trigonal Nb2W2SSe7 [P3m1], neutral V_Se center (site 4 of 7), 48-atom supercell, elemental reference states by PBE (remark: doubtful: it includes the strain energy of another functional's geometry) -> defect formation energy 1.92 eV
γ′-AlNi3 [Pm-3m] by EAM (force field) -> elastic Debye temperature 457.4 K; vs lab value: Debye temperature 462 K (from elastic constants, from measured elastic constants)
trigonal In4Al3GaP8 [P3m1] by RPBE -> hole mass (harmonic mean over directions) 0.318 m_e
monoclinic Ga3AlP2As2 [Cm] by PBE (remark: doubtful: it includes the strain energy of another functional's geometry) -> energy of formation -0.43 eV/atom
tetragonal Ga3Al2N5 [I-4m2], Zn_Al center, Zn doping level: 25% by LDA (remark: doubtful) -> net spin moment of the cell 0.222 μB, largest spin moment on one atom 0.043 μB
tetragonal RuNiGe2 [P4/mmm], (110) surface, 8.6 Å thick layer by PBEsol -> work function 4.68 eV
tetragonal ZrAgGe [I4/mmm] by PBE -> density of states within about 0.2 eV of the Fermi level 0.285 states/eV per atom
InHF2 [P4/mmm], O substituting for F, 25% O by PBE -> lattice constant a 4.281 Å, lattice constant c 3.742 Å, mean distance from the doped site to its 2 nearest neighbours 2.138 Å, change in volume per atom 1.511 %
Ti3SeS2 [Cm], (010) surface, 8.2 Å film by RPBE -> work function 3.24 eV
monoclinic Zr2TiN3 [P2/m], Nb_Zr center (site 2 of 3), Nb doping level: 25% by WC -> density of states within about 0.4 eV of the Fermi level 0.406 states/eV per atom
rhombohedral Sn4PbS3Te2 [R3m], (11-20) surface, 6.5 Å thick layer by r²SCAN (remark: doubtful: it includes the strain energy of another functional's geometry) -> surface energy 0.33 J/m2
monoclinic Ga3As2Sb [Cc], (010) surface, 7.1 Å thick layer by PBEsol -> electron affinity 3.97 eV
Hf4S4TeSe3, 2D form by HSE06 -> calculated band gap 1.04 eV
rhombohedral InAlN2 [R3m], (11-20) surface, 8.3 Å thick layer by LAK -> ionization energy 5.34 eV
trigonal Ti2S3Se [P3m1], neutral V_Se center, 24-atom supercell, elemental reference states by LDA (remark: doubtful: it includes the strain energy of another functional's geometry) -> defect formation energy 2.58 eV
B20 PtAl, (110) surface, 10.4 Å thick layer by PW91 -> work function 4.46 eV